We ran a fit to the RPA's screening (on r2SCAN's bands) on BaZnOS (Cmcm) and found that its inverse range of the screening is 1.32 Å⁻¹.
We ran r2SCAN+rVV10 on L-antimony(III) oxyfluoride (Pnma) and found that its volume is 16.5 Å³/atom. Experimentally, SbOF (Pnma) has a volume of 16.62 Å³/atom (diffraction).
When RbF3 (R-3m) is calculated with PBE0, the computed least direct gap is 5.43 eV, the density is 2.38 g/cm³ and the energy above competing phases is 83 meV/atom.
We ran r2SCAN+rVV10 on EuPb (P4/mmm) and found that its net moment is 0.00 μB/atom.
We ran Slack's formula on r2SCAN+rVV10's elastic constants on KMgInSb2 (I-4m2) and found that its lattice thermal conductivity at 300 K by Slack's formula is 0.8 W/(m K).
When VNi<sub>2</sub>Ru (P4/mmm) is calculated with DFT (r2SCAN), the energy of formation is -0.21 eV/atom.
We ran DFT (r2SCAN) on cesium tetraiodoaluminate (P2<sub>1</sub>2<sub>1</sub>2<sub>1</sub>) and found that its volume is 51.6 Å³/atom.
When KPt2S3 (R-3m) is calculated with DFT (r2SCAN), the energy given off on taking up O2 is 4.61 eV per molecule and the mass that the first step takes up as O2 is 6.1 %.
When SrLaFe<sub>2</sub>O<sub>6</sub> (R-3) is calculated with DFT (r2SCAN), the largest atomic moment is 3.72 μB, the magnetisation is 0.40 T and the lead of parallel spins over the best other order is -84 meV per magnetic atom.
We ran DFT (r2SCAN) on NaPt<sub>2</sub>Se<sub>3</sub> (P-3m1) and found that its density is 7.83 g/cm³, its energy above competing phases is -27 meV/atom and its cohesive energy is 4.01 eV/atom.
We ran r2SCAN+rVV10 on Zn(OCN)2 (P-3m1) and found that its volume is 12.2 Å³/atom.
When CuMgI<sub>3</sub> (R-3m) is calculated with hybrid DFT (HSE06), the computed least direct gap is 3.29 eV.
When TiAs2S5 (C2) is calculated with vdW-DF-cx, the exfoliation energy is 25.2 meV/Å².
When Mn<sub>4</sub>CuZnAl<sub>2</sub> (P4/mmm) is calculated with DFT (r2SCAN), the net moment is 0.00 μB/atom.
We ran DFT (r2SCAN) on sodium tetrafluoroborate (P2<sub>1</sub>2<sub>1</sub>2<sub>1</sub>) and found that its density is 2.64 g/cm³, its energy above competing phases is 8 meV/atom and its cohesive energy is 4.97 eV/atom. In experiments on NaBF4 (orthorhombic, Cmcm), the density is 2.47 g/cm³.
We ran DFT (r2SCAN) on Li5TaO5 (C2/m) and found that its shear modulus is 75.2 GPa and its Young's modulus is 184 GPa.